Crystal, Space group, Case, observed, Method, Remark, Result
CoCu, P-6m2, "(11-20) slab, t_film = 6.1 Å", -, PBEsol, -, density of states within about 0.2 eV of the Fermi level 1.123 states/eV per atom; spin polarisation near the Fermi level -74.14 %; largest spin moment on one atom 1.809 μB
NaLiTa2O6, R3, "tantalum-site hafnium (site 2 of 2), 1 in every 8 substituted", -, r²SCAN, -, largest spin moment on one atom 0.120 μB
NbSiC2, P63mc, -, -, LDA, -, volume 12 Å³/atom
Ga3AsSb2, P3m1, "antimony-site selenium (site 2 of 2), 1 in every 8 substituted", -, PBEsol, -, density of states within about 0.4 eV of the Fermi level 0.126 states/eV per atom
YAlSi, Cmcm, "(100) surface, 6.0 Å film", -, PBEsol, -, surface energy 1.4 J/m2
Cd2HgS2Se, P3m1, "neutral F interstitial, 24-atom cell, from the pure elements", -, SevenNet-l3i5 (machine-learned potential), -, formation energy -1.9 eV
GeSb2Te4, -, sheet, -, BLYP, doubtful, ionization energy 4.2 eV
Ti5Te4, I4/m, "neutral tellurium-on-titanium antisite (12-fold site), 27-site supercell, μ_Te at the Te-rich limit", -, LDA, doubtful: it includes the strain energy of another functional's geometry, formation energy 0.0 eV
Na3OCl, Pm-3m, "neutral Li interstitial, 40-atom cell, from the pure elements", -, r2SCAN+D3(BJ)-ATM, -, formation energy 2.1 eV
In3GaSe3S, P3m1, "gallium-site mercury, 1 in every 4, with -1.6% equibiaxial strain parallel to (0001) in the ordered crystal's frame", -, PBE+D3, doubtful, net spin moment of the cell 0.002 μB; largest spin moment on one atom 0.000 μB
magnesium titanium trioxide (MgTiO3), -, "oxygen-site arsenic in a sheet, 1 in every 18 substituted", -, r²SCAN, doubtful, electron affinity 2.9 eV
Sn2Si5C5, Cm, -, -, PET-OMat-S (machine-learned potential), -, volume 18 Å³/atom
EuSnN2, P3m1, "(11-20) surface, 3.8 Å film", -, PBE, -, work function 3.0 eV
Pt3Zn3Ge2, Pm, -, -, r²SCAN, -, density of states within about 0.4 eV of the Fermi level 0.307 states/eV per atom
SnPbS2, P4/mmm, "lead-site bismuth, 1 in every 8 substituted", -, SCAN, doubtful, substitution energy 1.3 eV
ZnCdGeSiO6, R3, "silicon-site gallium, 1 in every 4 substituted", -, r²SCAN, -, lattice constant a 4.994 Å; lattice constant c 14.38 Å; mean distance from the doped site to its 6 nearest neighbours 1.975 Å; change in volume per atom 1.327 %
Mo7W, Im-3m, "neutral molybdenum vacancy (next to 8 Mo), periodic cell with 32 atoms", -, rSCAN, -, density of states within about 0.4 eV of the Fermi level 0.600 states/eV per atom
TiTaCN, R3m, "tantalum-site niobium, 1 in every 7 substituted", -, r²SCAN, -, density of states within about 0.4 eV of the Fermi level 0.317 states/eV per atom
GaAlNP, P3m1, "neutral gallium-on-phosphorus antisite (next to 3 Al and 1 Ga), in-plane strain: +0.8% biaxial, plane: (0001), cell size: 32 atoms, μi = μi(pure element)", -, BLYP, doubtful: it includes the strain energy of another functional's geometry, formation energy 2.6 eV
SnPtS2Se2, C2/m, "two-dimensional (2D) nanosheet, 2L", -, vdW-DF2, -, calculated band gap 0.7 eV
Fe3C2, I4/mmm, "(110) slab, t_film = 8.0 Å", -, PBE, -, density of states within about 0.2 eV of the Fermi level 0.697 states/eV per atom; spin polarisation near the Fermi level -48.51 %; largest spin moment on one atom 2.026 μB
PtP2SnSe6, C2, -, -, r²SCAN, -, calculated band gap 0.7 eV
MgAg2, -, "slab model of the (001) surface, ~10 Å slab cut parallel to {0001} of the hexagonal parent structure, with Hg occupying the outermost Ag sites", -, PBE, "doubtful: the cells may differ in a second way, such as a distortion that only some of them made, so their differences needn't come from the stated change", density of states within about 0.2 eV of the Fermi level 0.330 states/eV per atom
α-Sr3P2O8, R-3m, "F substituting for O (2-fold site), 3.12% F", -, PBEsol, -, calculated widest gap near the Fermi level 2.743 eV; calculated gap between filled and empty levels 1.055 eV
Mg4ZnO5, C2/m, "(100) slab, t_film = 17.2 Å", -, SCAN, -, ionization energy 4.4 eV
elemental iron (Fe), Fm-3m, "(001) slab, t_film = 8.5 Å", Fe (Im-3m): work function = 4.67 eV ((001) face), PBEsol, doubtful, work function 5.0 eV
In3NAsSb, P3m1, "neutral N interstitial, 24-atom cell, from the pure elements", -, r²SCAN, doubtful: it includes the strain energy of another functional's geometry, formation energy 0.8 eV
LaY3Al4O12, Im-3m, -, -, PBEsol, -, hole mass (harmonic mean over directions) 0.768 m_e; highest zone-centre vibration of the computed cell 804.1 cm⁻¹
GaB2As3, Imm2, "(100) slab, t_film = 5.4 Å", -, PBE0@PBE, -, calculated band gap 1.2 eV
CsInO2, P6_3/mmc, "(11-20) slab, t_film = 5.1 Å", -, PBEsol, -, ionization energy 3.8 eV
strontianite (strontium carbonate), -, "(010) slab, t_film = 10.3 Å", -, PBE, -, surface energy 0.8 J/m2
SbNbSe4, P2/m, "sheet, 2 layers", -, PBE+D3(BJ), -, cleavage energy 0.5 J/m2